With r2SCAN meta-GGA, we obtain for RbCuMnSe2 (space group I-4m2) an E(trial's own order) − E(lowest order found, collinear or not) of 0.0 meV per magnetic atom, a non-collinear energy gain ΔE at fixed cell and atomic positions of 0.0 meV per magnetic atom, a noncollinear stabilization energy relative to the most stable collinear configuration of 0.0 meV per magnetic atom, a noncoplanar stabilization energy relative to the most stable coplanar or collinear spin configuration of 0.0 meV per magnetic atom, an energy of the FM state above the lowest magnetic order (collinear or noncollinear) of 123 meV per magnetic atom and a net magnetization μ₀M with unconstrained spin directions of 0.00 T.

Calculations on V$_2$C$_{18}$SbTe$_3$ (space group P$\bar{3}$m1) (double counting: fixed, bands: pbesol, kelvin: 600) with PBEsol+DMFT at 600 K with a fixed double counting yield a magnetic-ion PDOS normalized to the total DOS at the poorer DMFT gap edge (0 when the gap is absent or determined by a wide band) of 0.00 %.

Calculations on ZnMn$_4$O$_5$ (zinc manganese oxide) (space group I$\bar{4}$) with r2SCAN+U yield a bulk modulus K of 125 GPa.

Calculations on ScS$_2$ (scandium sulfide) (space group Pnma) with r2SCAN+rVV10 yield a ΔH$_f$ of -1.68 eV per atom.

Calculations on AgCuCdGeSe$_4$ (space group I$\bar{4}$) with r2SCAN+rVV10 yield an average volume per atom of 24.3 Å³ per atom.

With r2SCAN+rVV10, we obtain for Ag$_3$GaSnO$_5$ (silver gallium tin oxide) (space group P31m) an average volume per atom of 13.3 Å³ per atom.

Calculations on Al$_2$VO$_4$ (aluminum vanadium oxide) (space group R$\bar{3}$m) with r2SCAN+U yield a largest atomic magnetic moment of 2.15 Bohr magnetons, a saturation magnetic polarisation J$_s$ of 0.00 T, a spin polarization ratio at the Fermi energy (absolute value) of 0.00 % and an energy change from FM to the most stable non-FM ordering of -163 meV per magnetic atom.

With r2SCAN+rVV10, we obtain for a (211) slab of BeGeSb$_2$ (space group I$\bar{4}$2d) a γ$_{surf}$ of 0.87 J m-2.

Calculations on Sr2Ge2Si (space group Pmmn) with r2SCAN meta-GGA yield a ΔH$_f$ of -0.59 eV per atom.

With r2SCAN meta-GGA, we obtain for Si2BAs (space group P-42c) a density of 3.63 g/cc, an energy relative to competing phases of 28 meV/atom and a density of states at the Fermi energy of 0.02 per eV per atom.

With r2SCAN+U, we obtain for La$_3$TiO$_6$ (lanthanum titanium oxide) (space group P1) a ΔH$_f$ of -3.62 eV per atom.

With r2SCAN meta-GGA, we obtain for CsLiMgH$_4$ (cesium lithium magnesium hydride) (space group P$\bar{6}$) a ΔH$_f$ of -0.34 eV per atom.

Calculations on the U-Nb compound UNb$_3$ (space group R$\bar{3}$m) with r2SCAN meta-GGA (remark: the magnetic order is undecided) yield a magnetization M of 0.10 Bohr magnetons per atom.

Calculations on CaCu$_4$O$_3$ (calcium copper oxide) (space group I4/mmm) with r2SCAN meta-GGA yield a ΔH$_f$ of -0.94 eV per atom.

With r2SCAN meta-GGA, we obtain for MnFe$_5$B$_3$ (manganese iron boride) (space group P4/mbm) a ΔH$_f$ of -0.24 eV per atom.

With r2SCAN+rVV10, we obtain for a (102) slab of CuFe$_2$O$_2$F$_4$ (space group P4$_2$/mnm) a γ$_{surf}$ of 1.03 J m-2.

Calculations on TiTcO4 (space group P2/c) with r2SCAN+U yield an average volume per atom of 10.6 Å³ per atom.

With r2SCAN+rVV10, we obtain for BiGeSe4 (space group P21212) an average volume per atom of 28.6 Å³ per atom.

With r2SCAN meta-GGA, we obtain for germanium(II) iodide (space group Fd$\bar{3}$m) a density of 4.84 g/cc, an energy relative to competing phases of -13 meV/atom and a cohesive energy of 2.44 eV per atom. When GeI2 (P-3m1) is measured, the cohesive energy is 2.31 eV per atom (heats of formation).

Calculations on Au$_5$Ge$_3$F (space group P$\bar{6}$2m) with r2SCAN meta-GGA yield a density of 13.05 g/cc, an energy relative to competing phases of 258 meV/atom, a cohesive energy of 3.40 eV per atom and a density of states at the Fermi energy of 0.34 per eV per atom.

Calculations on gray arsenic with r2SCAN+rVV10 yield an average volume per atom of 21.9 Å³ per atom. When it is measured, the volume is 21.30 Å³/atom (4 K, diffraction).

Calculations on the (113) surface of MnPd4H (space group Amm2) with r2SCAN meta-GGA yield a γ$_{surf}$ of 1.44 J m-2.

Calculations on YGaMoO$_6$ (yttrium gallium molybdenum oxide) (space group P2$_1$2$_1$2$_1$) with r2SCAN meta-GGA yield a density of 5.61 g/cc, an energy relative to competing phases of 66 meV/atom and a cohesive energy of 5.90 eV per atom.

Calculations on Pt$_3$P$_7$ (platinum phosphide) (space group R$\bar{3}$) with r2SCAN+rVV10 yield a density of 7.55 g/cc, an energy relative to competing phases of 370 meV/atom, a cohesive energy of 4.67 eV per atom and a density of states at the Fermi energy of 0.48 per eV per atom.